Computed values

Crystal & Space group & Case & experimental value & Method & Remark & Result \\
\hline
FeCo₈ intermetallic & I4/mmm, tetragonal & +0.8% uniaxial strain along [100] & - & PBEsol & - & near-Fermi-level density of states (DOS, window half-width ≈ 0.2 eV) 1.053 states/eV per atom; spin polarization P close to the Fermi level -69.48 %; largest local magnetic moment (spin contribution) 2.549 μB; ΔE vs. the undeformed cell 0.551 meV per atom; tension-positive uniaxial stress 2.193 GPa \\
Pt₂RuAl₄ intermetallic & R3m, rhombohedral & - & - & HISS & doubtful: the average over energy may be far from the value at the Fermi level itself, and can even change the other way & near-Fermi-level density of states (DOS, window half-width ≈ 0.2 eV) 0.305 states/eV per atom \\
DyPdCu₃Au intermetallic & R3m, rhombohedral & - & - & GAM & doubtful & near-Fermi-level density of states (DOS, window half-width ≈ 0.2 eV) 1.831 states/eV per atom \\
YCo2Si2 & I4/mmm & at 10 GPa & - & r2SCAN+rVV10 & - & near-Fermi-level density of states (DOS, window half-width ≈ 0.2 eV) 0.435 states/eV per atom \\
CaMn2Sb2 & P-3m1 & +2% biaxial strain in the (0001) plane & unstrained CaMn2Sb2 (trigonal CaAl2Si2-type, P-3m1): ordered moment = 2.8 μB (for Mn, neutron diffraction) & PBEsol & not the ground state & near-Fermi-level density of states (DOS, window half-width ≈ 0.2 eV) 1.140 states/eV per atom; spin polarization P close to the Fermi level -41.82 %; largest local magnetic moment (spin contribution) 3.019 μB; ΔE vs. the undeformed cell 3.675 meV per atom; average in-plane stress (tensile positive) 1.150 GPa \\
NbW2AgAl5 & C2 & - & - & r²SCAN & - & near-Fermi-level density of states (DOS, window half-width ≈ 0.2 eV) 0.503 states/eV per atom \\
iron titanium silicide FeTi₂Si₂ & C2/m, monoclinic & -2% biaxial strain in the (001) plane & - & LDA & - & near-Fermi-level density of states (DOS, window half-width ≈ 0.2 eV) 0.513 states/eV per atom; ΔE vs. the undeformed cell 13.74 meV per atom; average in-plane stress (tensile positive) -8.210 GPa \\
tin sulfide Sn₃S & Pmm2, orthorhombic & - & - & r²SCAN & doubtful: the k-mesh, or the interpolation on it, may be too coarse & near-Fermi-level density of states (DOS, window half-width ≈ 0.2 eV) 0.336 states/eV per atom; mean Fermi velocity ⟨vF⟩ 8.237 10⁵ m/s \\
aluminum antimonide & R3̄m, rhombohedral & at 2 GPa & - & LDA & - & near-Fermi-level density of states (DOS, window half-width ≈ 0.2 eV) 0.501 states/eV per atom; mean Fermi velocity ⟨vF⟩ 13.73 10⁵ m/s \\
SrCaNi₂Al₆ intermetallic & Amm2, orthorhombic & - & - & r2SCAN+rVV10 & - & near-Fermi-level density of states (DOS, window half-width ≈ 0.2 eV) 0.469 states/eV per atom \\
barium silver gallium selenide BaAg₂GaSe₄ & I4̄2m, tetragonal & - & - & MS0 & - & near-Fermi-level density of states (DOS, window half-width ≈ 0.2 eV) 0.361 states/eV per atom \\
tungsten carbide & P4/nmm, tetragonal & - & - & PBEsol & - & near-Fermi-level density of states (DOS, window half-width ≈ 0.2 eV) 0.451 states/eV per atom; mean Fermi velocity ⟨vF⟩ 7.500 10⁵ m/s \\
scandium aluminum gallium oxide Sc₆AlGaO₂ & Fmmm, orthorhombic & -0.5% uniaxial strain along [010] & - & r²SCAN & - & near-Fermi-level density of states (DOS, window half-width ≈ 0.2 eV) 0.524 states/eV per atom; ΔE vs. the undeformed cell 0.257 meV per atom; tension-positive uniaxial stress -0.997 GPa \\
Ta₂V₃W intermetallic & R3̄m, rhombohedral & - & - & r²SCAN & doubtful: the average over energy may be far from the value at the Fermi level itself, and can even change the other way & near-Fermi-level density of states (DOS, window half-width ≈ 0.2 eV) 0.497 states/eV per atom \\
CrVZrN3 & P3m1 & +0.75% biaxial strain in the (0001) plane & - & PBEsol & - & near-Fermi-level density of states (DOS, window half-width ≈ 0.2 eV) 0.477 states/eV per atom; spin polarization P close to the Fermi level -4.25 %; largest local magnetic moment (spin contribution) 2.257 μB; magnetocrystalline anisotropy energy (MAE, easy axis positive) 0.003 meV per atom; volumetric magnetocrystalline anisotropy Kmc (positive for easy axis, negative for easy plane) 0.047 MJ/m³; mL (most magnetic element) -0.024 μB \\
nickel monosilicide & Pmmn, orthorhombic & +2.25% shear strain between [001] and [010] & - & optPBE-vdW & - & near-Fermi-level density of states (DOS, window half-width ≈ 0.2 eV) 0.307 states/eV per atom; mean Fermi velocity ⟨vF⟩ 5.716 10⁵ m/s; ΔE vs. the undeformed cell 2.009 meV per atom; shear stress component 2.404 GPa \\
MoWY₂Si₂C & Cm, monoclinic & -1% uniaxial strain along [001] & - & SOGGA11 & - & near-Fermi-level density of states (DOS, window half-width ≈ 0.2 eV) 0.284 states/eV per atom; ΔE vs. the undeformed cell 0.993 meV per atom; tension-positive uniaxial stress -1.592 GPa \\
hafnium zirconium niobium selenide HfZrNbSe₆ & R3, rhombohedral & - & - & rev-vdW-DF2 & - & near-Fermi-level density of states (DOS, window half-width ≈ 0.2 eV) 0.469 states/eV per atom \\
titanium molybdenum cobalt silicide Ti₃MoCo₂Si₃ & Amm2, orthorhombic & +2% biaxial strain in the (001) plane, other dimensions held & - & HSEsol+SOC & - & near-Fermi-level density of states (DOS, window half-width ≈ 0.2 eV) 0.387 states/eV per atom \\
SnTl2GeP4 & Fmm2 & - & - & LDA & - & near-Fermi-level density of states (DOS, window half-width ≈ 0.2 eV) 0.209 states/eV per atom \\
MnCo2InN & P4/mmm & -1.6% uniaxial strain along [001] & - & r²SCAN & - & near-Fermi-level density of states (DOS, window half-width ≈ 0.2 eV) 0.454 states/eV per atom; spin polarization P close to the Fermi level -56.22 %; largest local magnetic moment (spin contribution) 3.297 μB \\
Cu3Au-type SnPt₃ & - & +2% uniaxial strain along [111], other dimensions held & - & vdW-DF-cx & - & near-Fermi-level density of states (DOS, window half-width ≈ 0.2 eV) 0.315 states/eV per atom; mean Fermi velocity ⟨vF⟩ 2.916 10⁵ m/s; ΔE vs. the undeformed cell 6.482 meV per atom; tension-positive uniaxial stress 6.148 GPa \\
hafnium tantalum niobium nitride HfTaNbN₃ & P3m1, trigonal & - & - & TPSS & - & near-Fermi-level density of states (DOS, window half-width ≈ 0.2 eV) 0.418 states/eV per atom \\
gold silicide Au₅Si₃ & P4/mmm, tetragonal & - & - & r²SCAN & - & near-Fermi-level density of states (DOS, window half-width ≈ 0.2 eV) 0.276 states/eV per atom \\